DFT results

According to DFT-r2SCAN, a silicon-for-arsenic substitution ($\mathrm{Si_{As}}$) (site 2 of 5) in ordered In$_{0.2}$Al$_{0.8}$As$_{0.5}$Sb$_{0.5}$ [P1] (on 1 of 10 sublattice sites) has a calculated max. energy gap near E$_{F}$ of 0.872 eV and a calculated occupied-unoccupied gap of 0.000 eV. According to PBEsol+U, the point defect In_Zn in MnZnTi2O6 [R3, No. 146] (site fraction 1/4) has a calculated max. energy gap near E$_{F}$ of 2.072 eV and a calculated occupied-unoccupied gap of 0.190 eV. At the DFT-PBEsol level, a sulfur-for-oxygen substitution ($\mathrm{S_{O}}$) in scheelite-type VGdO$_{4}$ (on 1 of 16 sublattice sites) shows a calculated max. energy gap near E$_{F}$ of 1.598 eV and a calculated occupied-unoccupied gap of 1.598 eV. According to DFT (LDA), a neutral hydrogen monovacancy ($\mathrm{V_{H}}$) in KHClI [Pm] (simulation box of 32 atoms) has a calculated max. energy gap near E$_{F}$ of 3.127 eV and a calculated occupied-unoccupied gap of 0.515 eV. According to DFT-r2SCAN, a neutral potassium self-interstitial ($\mathrm{K_{i}}$) in CsKCdSn intermetallic [Amm2] (simulation box of 32 atoms) has a calculated max. energy gap near E$_{F}$ of 0.387 eV and a calculated occupied-unoccupied gap of 0.000 eV. According to TASK, a neutral phosphorus self-interstitial ($\mathrm{P_{i}}$) in B$_{4}$PAsSb$_{2}$ [Pmm2] (simulation box of 64 atoms) (remark: doubtful: the moment doesn't fit the electron count, so bands are partly filled on this k-mesh) has a calculated max. energy gap near E$_{F}$ of 0.944 eV and a calculated occupied-unoccupied gap of 0.000 eV. At the DFT-HSE06 level, a neutral lead monovacancy ($\mathrm{V_{Pb}}$) (site 1 of 4) in Pb$_{7}$STe$_{6}$ [P$\bar{1}$] (simulation box of 28 atoms) shows a calculated max. energy gap near E$_{F}$ of 1.138 eV and a calculated occupied-unoccupied gap of 0.000 eV. At the B3LYP level, a lead-for-silver substitution ($\mathrm{Pb_{Ag}}$) in Ni$_{2}$AgAsO$_{6}$ [R3] (on 1 of 4 sublattice sites) (remark: doubtful: the cell isn't fully relaxed) shows a calculated max. energy gap near E$_{F}$ of 0.775 eV, a calculated occupied-unoccupied gap of 0.000 eV, a total spin magnetic moment of the cell of 11 μ_B and a largest single-site spin moment (m$_{max}$) of 1.718 μ_B. At the DFT-r2SCAN level, GeSi$_{13}$ [C2] shows a calculated max. energy gap near E$_{F}$ of 0.753 eV and a calculated occupied-unoccupied gap of 0.753 eV. At the DFT-HSE06 level, the lead oxide Pb$_{3}$O$_{4}$ [Pbam] shows a calculated max. energy gap near E$_{F}$ of 1.900 eV and a calculated occupied-unoccupied gap of 1.900 eV. When Pb3O4 (P42/mbc) is measured, the band gap is 2.1 eV (diffuse reflectance spectroscopy). At the DFT-HSE06 level, a neutral Cl vacancy in LiAgCl2 [I-42d] (32-atom cell) shows a calculated max. energy gap near E$_{F}$ of 1.683 eV, a calculated occupied-unoccupied gap of 0.954 eV, a total spin magnetic moment of the cell of 1 μ_B and a largest single-site spin moment (m$_{max}$) of 0.139 μ_B. According to DFT-PBEsol, a neutral fluorine self-interstitial ($\mathrm{F_{i}}$) in CsClF$_{6}$ [R$\bar{3}$] (simulation box of 24 atoms) (remark: doubtful) has a calculated max. energy gap near E$_{F}$ of 1.380 eV. According to DFT-HSE06, a bromine-for-chlorine substitution ($\mathrm{Br_{Cl}}$) in trigonal InNa$_{3}$Cl$_{6}$ (on 1 of 24 sublattice sites) has a calculated max. energy gap near E$_{F}$ of 4.942 eV and a calculated occupied-unoccupied gap of 4.942 eV. According to DFT-HSE06, a phosphorus-for-tin substitution ($\mathrm{P_{Sn}}$) in kesterite SnZnCu$_{2}$Se$_{4}$ (on 1 of 4 sublattice sites) has a calculated max. energy gap near E$_{F}$ of 0.218 eV and a calculated occupied-unoccupied gap of 0.000 eV. Experiment gives undoped SnZnCu2Se4 (I-4) a band gap of 1.0 eV. At the HSE06@PBE level, a two-dimensional structure of Sb$_{2}$S$_{3}$ shows a calculated max. energy gap near E$_{F}$ of 1.738 eV and a calculated occupied-unoccupied gap of 1.738 eV. According to DD-PBE0, an iodine-for-bromine substitution ($\mathrm{I_{Br}}$) (site 2 of 2) in CaHBr$_{2}$ [P$\bar{1}$] (on 1 of 16 sublattice sites) has a calculated max. energy gap near E$_{F}$ of 8.365 eV and a calculated occupied-unoccupied gap of 8.365 eV. According to DFT-r2SCAN, the cesium platinum telluride Cs$_{2}$Pt$_{3}$Te$_{4}$ [Fmmm] has a calculated max. energy gap near E$_{F}$ of 1.231 eV and a calculated occupied-unoccupied gap of 1.231 eV. According to DFT-HSE06, Hg substituting for Zn in Ag2ZnSiS4 [Pc] (1 in 4) has a calculated max. energy gap near E$_{F}$ of 2.681 eV and a calculated occupied-unoccupied gap of 2.681 eV. Experiment gives undoped Ag2ZnSiS4 (Pc) an optical gap of 3.28 eV (at an unstated temperature, by diffuse reflectance spectroscopy). At the HISS level, a sheet of Th2S2SeH2 shows a calculated max. energy gap near E$_{F}$ of 4.134 eV and a calculated occupied-unoccupied gap of 4.134 eV. According to DFT (LDA), a neutral fluorine monovacancy ($\mathrm{V_{F}}$) in NaHF$_{2}$ [Pnnm] (simulation box of 32 atoms) has a calculated max. energy gap near E$_{F}$ of 5.279 eV and a calculated occupied-unoccupied gap of 0.290 eV. At the DFT-HSE06 level, a tungsten-for-molybdenum substitution ($\mathrm{W_{Mo}}$) (site 2 of 2) in beta-MoMgO$_{4}$ (on 1 of 4 sublattice sites) shows a calculated max. energy gap near E$_{F}$ of 5.440 eV and a calculated occupied-unoccupied gap of 5.440 eV. Experimentally, undoped MoMgO4 (C2/m) has a band gap of 4.97 eV (single crystal, optical absorption edge). At the PBEsol+U level, ordered Mg$_{0.75}$Cd$_{0.25}$Se [P$\bar{4}$3m] shows a calculated max. energy gap near E$_{F}$ of 1.895 eV and a calculated occupied-unoccupied gap of 1.895 eV. According to HSE06+D3(BJ), a bismuth-for-selenium substitution ($\mathrm{Bi_{Se}}$) (site 5 of 5) in ordered Ga$_{0.625}$Al$_{0.375}$Te$_{0.375}$Se$_{0.625}$ [P3m1] (on 1 of 15 sublattice sites) has a calculated max. energy gap near E$_{F}$ of 0.410 eV and a calculated occupied-unoccupied gap of 0.000 eV. According to MS1, a neutral oxygen monovacancy ($\mathrm{V_{O}}$) (next to 1 Ge, 1 Hf and 1 Sn) in SnHfGe$_{2}$O$_{8}$ [C2/m] (simulation box of 36 atoms) has a calculated max. energy gap near E$_{F}$ of 2.028 eV and a calculated occupied-unoccupied gap of 2.028 eV.